First-principles data

Task: estimate the PBE+U result for rhombohedral Gd2AuGa6Si4 (R-3m, rhombohedral).
Answer: largest local spin magnetic moment μ_spin 6.930 μ_B

Q: What does DFT-PBEsol give for monoclinic TiHf2TaO8 (P2, monoclinic)?
A: The largest local spin magnetic moment μ_spin is 0.606 μ_B.

Task: estimate the DFT-r2SCAN result for tetragonal BaTi2FeF11 (I4/m, tetragonal).
Answer: largest local spin magnetic moment μ_spin 3.720 μ_B

Q: What does PBE+U give for K2Mn2F7 (Imma)?
A: The largest local spin magnetic moment μ_spin is 4.640 μ_B.

When unstrained Li2NiW2O8 (triclinic, P-1) is measured, the ordered moment is 1.8 μB (for Ni, 1.5 K, neutron powder diffraction).
Q: What does LDA+U give for triclinic Li2NiW2O8 (P-1, triclinic) (-0.5% (010) biaxial strain)?
A: The largest local spin magnetic moment μ_spin is 1.771 μ_B.

Q: What does PBE+U give for orthorhombic Na2CrV2O8 (Pba2, orthorhombic)?
A: The largest local spin magnetic moment μ_spin is 2.040 μ_B.

Task: estimate the PBE+U result for monoclinic Co2NiPO7 (Cm, monoclinic).
Answer: largest local spin magnetic moment μ_spin 3.000 μ_B

Q: What does DFT-PBE give for tetragonal ScCoNiSi3 (I4/mmm, tetragonal)?
A: The largest local spin magnetic moment μ_spin is 0.000 μ_B.

Q: What does DFT-PBE give for a sheet of V2Cl3Br3?
A: The largest local spin magnetic moment μ_spin is 1.770 μ_B.

Task: estimate the rev-vdW-DF2 result for orthorhombic Ti2NbVO8 (Cmm2, orthorhombic).
Answer: largest local spin magnetic moment μ_spin 1.489 μ_B

Task: estimate the DFT-PBE result for monoclinic V11MnB6C2 (P2/m, monoclinic).
Answer: largest local spin magnetic moment μ_spin 0.000 μ_B

Q: What does AM05+U give for hexagonal GdYN2 (P-6m2, hexagonal) (pressure: 5 GPa)?
A: The largest local spin magnetic moment μ_spin is 6.874 μ_B.